First-principles data

SevenNet-0 (machine-learned potential) gives Cs₃SeO₄F in I4/mcm a Hill shear modulus of 9.73 GPa, an E_Hill of 25.11 GPa, a C11 of 29.26 GPa, a C12 of 12.61 GPa, a C13 of 15.99 GPa and a C33 of 33.89 GPa.
DFT (PBEsol) predicts that Ir₆CrZr in P4/mmm has a volume per atom of 14 Å3/atom.
PBEsol+SOC gives Fe₂YbGe₂ in I4/mmm (spin polarization neglected) (remark: doubtful: it includes the strain energy of another functional's geometry) an energy relative to the ferromagnetically initialized state of -69.84 meV per Fe atom.
r2SCAN meta-GGA gives AlKTe₂ in P4₂/m (+1.5% (001) biaxial strain) a volume per atom of 50 Å3/atom.
GAM predicts that GaNiLa₂O₆ in C2/m (AFM, alternating (001) planes) has a net magnetic moment μ of 0.0 μB/atom.
SevenNet-0 (machine-learned potential) predicts that GaCoHf₄ in P4/mcc has a lowest optical-branch frequency at the BZ center (negative for an imaginary mode) of 61.03 1/cm.
PET-MAD-S 1.6 (machine-learned potential) predicts that NiCo₂NbSi₅ in P3m1 has a volume per atom of 13 Å3/atom.
r2SCAN meta-GGA gives CoFe₃Si₄ in R3 (+2.4% (0001) biaxial strain) (remark: doubtful) an energy relative to the unstrained structure of 16.48 meV atom⁻¹ and an average in-plane stress (σxx + σyy)/2 (tensile > 0) of 9.786 GPa.
DFT (PBEsol) gives ordered Cd₀.₅Zn₀.₅S in P3m1 (-2% (0001) biaxial strain) a perpendicular strain ε⊥ along the (0001) normal of 1.479 %.
r2SCAN meta-GGA predicts that WTa₆ in C2/m (+3% (010) biaxial strain) has a unit-cell edge length a of 10.73 Å, a unit-cell parameter b of 3.159 Å, a c-axis length of 7.605 Å, a ρ_calc of 16.53 g/cm^3, an average nearest-neighbor distance ⟨dNN⟩ of 2.820 Å and a shortest W–neighbor distance in the first coordination shell of 2.795 Å.
r2SCAN meta-GGA gives ordered PtCoGe₀.₅Si₁.₅ in Pm a volume per atom of 14 Å3/atom.
HSE06+D3(BJ) gives ordered Sn₀.₂₅Si₀.₇₅AsS in P1 a calculated Eg (direct) of 1.911 eV.
r2SCAN meta-GGA gives Al₂PtCo₃Ru₂ in Pmmm a ΔHf of -0.1 eV atom⁻¹.
HSE06 hybrid DFT predicts that BiCu₂LaO₂Te₂ in Cmm2 has a strong optical absorption onset E_onset at 10 μm⁻¹ of 2.134 eV, a reflectivity at 589 nm of 35.44 %, a refractive index at 589 nm of 3.893, an Im(ñ) at 589 nm of 0.421, a refractive index at 193 nm of 2.162 and an Im(ñ) at 193 nm of 2.403.
r2SCAN meta-GGA gives GaCd₂AgS₄ in Pmn2₁ (-1.5% (001) biaxial strain) a longest S–neighbour distance in the first coordination sphere of 2.559 Å and a perpendicular strain ε⊥ along the (001) normal of 1.343 %.
SevenNet-0 (machine-learned potential) predicts that MnMgO₃ in Cmcm (remark: not the ground state) has a volume per atom of 14 Å3/atom.
DFT-LDA predicts that Ni₂La₃ in I4/mmm (remark: doubtful: it includes the strain energy of another functional's geometry) has a ΔHf of -0.1 eV atom⁻¹.
r2SCAN meta-GGA predicts that In₂Ir in Fddd (+3% (001) biaxial strain) has a longest In–neighbour distance in the first coordination sphere of 3.195 Å and a perpendicular strain ε⊥ along the (001) normal of -2.350 %.
DFT (PBEsol) gives In₄Ti₅ in I4/mmm a ΔHf of -0.2 eV atom⁻¹.
DFT (PBEsol) gives AlHg₂AgS₄ in I4̄2m a CBM effective mass of 0.09 m_0.
PET-OMat-S (machine-learned potential) gives Hg4MnSe4Te in I-4 a ΔHf of -0.2 eV atom⁻¹.
HSE06 hybrid DFT predicts that Zn₅Au in P6̄2m has an electronic density of states near the Fermi level (within about 0.2 eV) of 0.131 states/eV per atom.
SevenNet-0 (machine-learned potential) gives AlIrCaO₆ in P3̄1c (remark: without LO-TO splitting) a highest Γ-point phonon frequency of 666 1/cm.
DFT (PBEsol) predicts that ZnAl₂Fe₉ in P3̄m1 has an electronic density of states near the Fermi level (within about 0.4 eV) of 0.799 states/eV per atom, a spin polarization near the Fermi level of -9.71 %, a Hill shear modulus of 54.52 GPa, an E_Hill of 147.8 GPa, a C11 of 314.5 GPa and a C12 of 120.8 GPa.
DFT (PBEsol) predicts that In₂La₄O in I4/mmm (remark: without LO-TO splitting) has a highest Γ-point phonon frequency of 343 1/cm.
SG4 gives ZnTe in P6422 (-1% biaxial strain in the (10-10) plane) a volume per atom of 25 Å3/atom. In the lab, unstrained ZnTe (F-43m) shows a volume of 28.22 Å³/atom (diffraction).
PBEsol+SOC gives InPt₂U in I4/mmm (+1% (001) biaxial strain) a net magnetic moment μ of 0.0 μB/atom.
vdW-DF-C09 gives In₂Te₃ (indium(III) telluride) in P3m1 an electronic density of states near the Fermi level (within about 0.2 eV) of 0.427 states/eV per atom and a structural energy difference relative to the F4̄3m form of 186.4 meV atom⁻¹.
r2SCAN meta-GGA gives ordered Ta₀.₅Nb₀.₅C in Pm a ρ_calc of 11.04 g/cm^3, an average nearest-neighbor distance ⟨dNN⟩ of 2.224 Å, a unit-cell edge length a of 5.486 Å, a unit-cell parameter b of 3.161 Å, a c-axis length of 7.750 Å and an angle between the a and c axes of the conventional cell of 90.01 deg.
HSE06 hybrid DFT gives CoPtCu2Al4 in P4mm (remark: doubtful: it includes the strain energy of another functional's geometry) a ΔHf of -0.5 eV atom⁻¹.
DD-RSH-CAM predicts that TiCl₂ (titanium dichloride) in Fmm2 (+1% (010) biaxial strain) has a calculated band-gap energy of 1.3 eV.
r2SCAN meta-GGA predicts that a sheet of MoReS4 (+1.5% biaxial strain in its plane) has a work function Φ of 4.4 eV.